Computed values

MgZn3Sn2Si2N8 in C2, +2.4% uniaxial strain along [100]
functional: PBE
average volume per atom: 12.3 A^3/atom

Pb3S2Se in I4/mmm
functional: PBEsol
unit-cell edge length a: 4.218 angstrom
c-axis lattice parameter: 17.88 angstrom
crystal density: 7.982 g/cm3
mean nearest-neighbour distance: 2.942 angstrom

Zr2TiMoSi8 in P2
functional: PET-OMat-S (machine-learned potential)
G_Hill: 101.2 GPa
Young's modulus E in the Hill approximation: 245.1 GPa

FePdB2 in Pmc21, on the lattice of FeCoB2
functional: LDA
remark: doubtful
density of electronic states g(E) within roughly 0.2 eV on either side of the Fermi level: 0.137 states/eV per atom

wurtzite cadmium telluride in No. 186
functional: PBE
C33: 63.48 GPa
C44: 11.33 GPa
Poisson's ratio (Voigt–Reuss–Hill average): 0.333
polycrystalline longitudinal elastic wave velocity v_l: 3.105 km/s
transverse sound velocity v_t of the polycrystalline aggregate: 1.554 km/s
elastic Debye temperature θ_D: 157.3 K
experiment: CdTe (sphalerite, F-43m): Debye temperature 163 K (0 K); CdTe (zincblende, F-43m): Poisson's ratio 0.41, longitudinal speed of sound 3.4 km/s (300 K), transverse speed of sound 1.7 km/s (300 K)

trigonal ZrNb2V3N6 in No. 156, uniaxial strain ∥ [0001]: +2%
functional: PBE
density of electronic states g(E) within roughly 0.4 eV on either side of the Fermi level: 0.394 states/eV per atom
strain energy per atom: 6.438 meV atom⁻¹
uniaxial stress σ (positive in tension): 10.79 GPa

orthorhombic GaB3N2As2 in No. 25, at 2 GPa
functional: GLLB-SC
theoretical minimum direct energy gap: 1.370 eV

orthorhombic PdAuBi8 in No. 21, (100) plane strained biaxially by -1%
functional: r2SCAN
d_max from Au to its first coordination shell: 3.106 angstrom
strain component in the direction normal to (100): 1.058 %

tetragonal LuPtBi in No. 131
functional: SevenNet-0 (machine-learned potential)
B_0: 94 GPa

monoclinic Cu6V2O7 in No. 14
functional: PBE+U
average volume per atom: 12.6 A^3/atom

orthorhombic TiTaCo3Al3 in No. 25, at 6 GPa
functional: PBEsol
d_max from Ta to its first coordination shell: 2.754 angstrom
ΔV/V_0: -3.192 %

GaScNAs in P3m1
functional: PBEsol
orientationally averaged effective hole mass (harmonic average): 0.213 mₑ

trigonal Mg3SeTe2 in No. 156, (0001) plane strained biaxially by +0.5%
functional: LDA
average volume per atom: 30.8 A^3/atom

hexagonal ZrFe6Ge6 in No. 191, (11-20) plane strained biaxially by -1.2%
functional: r2SCAN
strain component in the direction normal to (11-20): 0.598 %

rhombohedral ordered Cd0.5Zn0.5SnO3 in No. 146, (0001) plane strained biaxially by -0.5%
functional: PBE
average volume per atom: 12.7 A^3/atom

wurtzite ZnS in P63mc, +2% biaxial strain in the (0001) plane
functional: PBEsol+D3(BJ)
min. optical phonon freq. at Γ (imag. as negative): 67.09 cm-1

Zr2InSe3 in P-3m1
functional: TPSS
density of electronic states g(E) within roughly 0.2 eV on either side of the Fermi level: 0.581 states/eV per atom

MgCd2Zn2Se5 in C2/m
functional: PBE
average volume per atom: 21.5 A^3/atom

rhombohedral MnZrO3 in No. 148, uniaxial strain ∥ [1-100]: -1.6%
functional: PBEsol
highest spin moment of any atom: 4.373 μB
strain energy per atom: 1.632 meV atom⁻¹
uniaxial stress σ (positive in tension): -2.619 GPa

orthorhombic ZrPbTe4 in No. 36, at the lattice parameters of ZrGeTe4
functional: PBE+D3(BJ)
mean nearest-neighbour distance: 2.866 angstrom
average distance from the Pb site to its 4 nearest neighbors: 2.914 angstrom

trigonal Hf3Mo3C2N4 in No. 164
functional: SevenNet-0 (machine-learned potential)
C44: 76.49 GPa
Poisson's ratio (Voigt–Reuss–Hill average): 0.344
polycrystalline longitudinal elastic wave velocity v_l: 5.752 km/s
transverse sound velocity v_t of the polycrystalline aggregate: 2.805 km/s
elastic Debye temperature θ_D: 416.9 K

layered LCO, uniaxial strain ∥ [0001]: +3%
functional: SevenNet-0 (machine-learned potential)
average volume per atom: 8.3 A^3/atom
experiment: unstrained LiCoO2 (R-3m): volume 8.06 Å³/atom (diffraction)

trigonal ordered In0.75Ga0.25Te0.5Se0.5 in No. 156
functional: HSE06@PBE
remark: doubtful: a single step from semilocal orbitals may not be sound here
theoretical band-gap energy: 0.34 eV

Li8S3O in Pm-3m
functional: r2SCAN
orientationally averaged effective hole mass (harmonic average): 0.828 mₑ

hexagonal Zn2In2O5 in No. 194
functional: MACE-MPA-0 (machine-learned potential)
min. optical phonon freq. at Γ (imag. as negative): 34.60 cm-1

orthorhombic SrMgCl4 in No. 36
functional: r2SCAN+D4
m_e*: 0.42 mₑ

Sr2ZrRuO6 in I4/m
functional: PBE
unit-cell edge length a: 5.705 angstrom
c-axis lattice parameter: 8.166 angstrom
crystal density: 5.792 g/cm3
mean nearest-neighbour distance: 2.138 angstrom

hexagonal ordered W0.5Mo0.5Te2 in No. 187
functional: WC
remark: doubtful
orientationally averaged effective hole mass (harmonic average): 1.274 mₑ

rhombohedral AuBiSSe in No. 160, at 3 GPa
functional: rSCAN
m_e*: 0.22 mₑ

Cu3Au-type Ni3Mn, (111) plane strained biaxially by -1%
functional: PBEsol
unit-cell edge length a: 3.487 angstrom
crystal density: 9.046 g/cm3
mean nearest-neighbour distance: 2.453 angstrom
smallest first-neighbour distance of nickel: 2.453 angstrom
d_max from Ni to its first coordination shell: 2.479 angstrom
strain component in the direction normal to (111): 0.534 %
experiment: unstrained Ni3Mn (Pm-3m): a = 3.59 Å (295 K)

Pb2SnTiO6 in Pmm2
functional: r2SCAN
theoretical band-gap energy: 2.36 eV

Ca2TiSiO6 in P4/mmm, -0.5% uniaxial strain along [110]
functional: LAK
average volume per atom: 10.5 A^3/atom
experiment: unstrained Ca2TiSiO6 (Fm-3m): volume 10.17 Å³/atom (diffraction)